Q: What does HSE06 give for a neutral Sb vacancy in Au3In2Sb (space group C2/m) (36-atom cell, from the pure elements) (remark: doubtful: it includes the strain energy of another functional's geometry)?
A: The defect formation energy is 0.8 eV.

Task: estimate the HSE06 result for InAlN₂ (space group Pna2₁, #33).
Answer: theoretical band gap 2.8 eV
In experiments on Al0.5In0.5N (alloy, wurtzite, P63mc), the optical gap is 2.56 eV (film, sputtered on sapphire, degenerate n-type 10^20-10^21 cm-3, Burstein-Moss shifted).

Task: estimate the r2SCAN+D3(BJ)-ATM result for a neutral Ir vacancy in K₂IrO₄ (space group C2/m, #12) (28 atoms/cell).
Answer: density of states within about 0.4 eV of the Fermi level 0.353 states/eV per atom, spin polarisation near the Fermi level 62.67 % and net spin moment of the cell 0.982 μB

Q: What does PBEsol give for Al₃Ga₃S₆Te₂Se (space group Cm, #8)?
A: The energy of mixing from AlGaS2Se and AlGaS2Te in the Cm structure is 1.072 meV/atom.

Task: estimate the SevenNet-0 (machine-learned potential) result for BaPd₂Ga (space group R-3m, #166) (remark: without LO-TO splitting).
Answer: top optical phonon 163 cm⁻¹

Task: estimate the HSE06 result for BaMnP₂S₈ (space group P-3, #147) (remark: doubtful: it includes the strain energy of another functional's geometry).
Answer: energy of formation -0.7 eV per atom

Q: What does WC give for the (010) surface plane of V₉W (space group P2₁/m, #11) (8.4 Å thick)?
A: The density of states within about 0.2 eV of the Fermi level is 1.460 states/eV per atom.

Task: estimate the HSE06 result for the (010) surface plane of Ga₂AlAsTe₃ (space group Cm, #8) (8.2 Å thick).
Answer: ionization potential 5.8 eV

Q: What does PBEsol give for Hf₄Zr₂MnZn₅ (space group Cm, #8)?
A: The energy of formation is -0.2 eV per atom.

Task: estimate the r2SCANh result for Sc₇Ga₅Ge₆O₃₀ (space group P1, #1).
Answer: theoretical band gap 4.9 eV

Q: What does BEEF-vdW give for the (100) surface plane of RaBe₂P₂ (space group I4/mmm, #139) (9.4 Å thick)?
A: The electron affinity is 3.8 eV.

Task: estimate the optPBE-vdW result for Cs₂InCrCl₆ (space group Fm-3m, #225) (remark: not the ground state; doubtful: it includes the strain energy of another functional's geometry).
Answer: energy of formation -1.7 eV per atom

Q: What does r2SCAN+rVV10 give for Au incorporated on the Cu sublattice in Ti₃Ru₂Cu (space group P4/mmm, #123) (sublattice concentration 1/4)?
A: The substitution energy is -0.5 eV.

Task: estimate the PET-OMat-S+D3(BJ) (machine-learned potential) result for K2PtCl6-type Rb₂TiCl₆.
Answer: longitudinal speed of sound in a polycrystal 2.949 km/s, transverse speed of sound in a polycrystal 1.596 km/s and elastic Debye temperature 176.0 K

Q: What does PET-OMAD-S (machine-learned potential) give for BaPd₂GaSb (space group P4/nmm, #129)?
A: The shear modulus (Hill average) is 20.03 GPa, the Young's modulus (Hill average) is 55.35 GPa, the elastic constant C11 is 121.6 GPa, the elastic constant C12 is 42.09 GPa, the elastic constant C13 is 66.83 GPa and the elastic constant C33 is 108.2 GPa.

Q: What does HSE06 give for the (110) surface plane of Mn₃Co₅Ni₂ (space group P4/mmm, #123) (5.2 Å thick) (remark: not the ground state)?
A: The density of states within about 0.2 eV of the Fermi level is 0.221 states/eV per atom, the spin polarisation near the Fermi level is 10.85 % and the largest spin moment on one atom is 4.220 μB.

Task: estimate the PBEsol result for Li incorporated on the Au sublattice in YAuSi (space group P31m, #157) (sublattice concentration 1/9).
Answer: density of states within about 0.4 eV of the Fermi level 0.229 states/eV per atom

Task: estimate the r2SCAN result for the neutral Ba self-interstitial in fluorite-type BaF₂ (24 atoms/cell).
Answer: theoretical widest gap near the Fermi level 6.402 eV and theoretical gap between filled and empty levels 0.620 eV
Measurements on undoped BaF2 (Fm-3m) find a band gap of 10.6 eV (probably a direct gap, at 298 K, by two-photon absorption).

Task: estimate the HSE06 result for AgCd2AlTe4 (space group I-42m).
Answer: shear modulus (Hill average) 16.03 GPa, Young's modulus (Hill average) 42.65 GPa, elastic constant C11 55.79 GPa, elastic constant C12 34.55 GPa, elastic constant C13 35.55 GPa and elastic constant C33 54.76 GPa

Task: estimate the PBEsol result for Pb incorporated on the Pt sublattice in Pt₂Si₃ (space group P6₃/mmc, #194) (6.25% Pb doping).
Answer: density of states within about 0.4 eV of the Fermi level 0.281 states/eV per atom

Task: estimate the MS0 result for neutral interstitial He in aluminate sodalite Cd₄Al₆O₁₂S (supercell size: 46 atoms, reference: pure elements) (remark: doubtful: it includes the strain energy of another functional's geometry).
Answer: defect formation energy 0.3 eV

Q: What does mTASK give for the (110) surface plane of beta-PbO₂ (space group P4₂/mnm, #136) (7.1 Å thick)?
A: The theoretical band gap is 1.0 eV.
Experimentally, bulk PbO2 (β, P42/mnm) has an optical gap of 1.7 eV.

Q: What does r2SCAN give for vanadium incorporated on the Ta sublattice in Y₂TaNbO₈ (space group Cm, #8) (sublattice concentration 1/4) (remark: doubtful: the cell isn't fully relaxed)?
A: The substitution energy is 2.5 eV.

Task: estimate the PET-OMat-S (machine-learned potential) result for C incorporated on the B sublattice in Nb₂RuB₂ (space group P4/mnc, #128) (sublattice concentration 1/16).
Answer: substitution energy 1.4 eV